C8H20N6NiS2 (P-1): calculated and measured properties

Volume: experiment: 9.28 Å³/atom (180 K, diffraction) | calculated: r2SCAN+rVV10 8.74 Å³/atom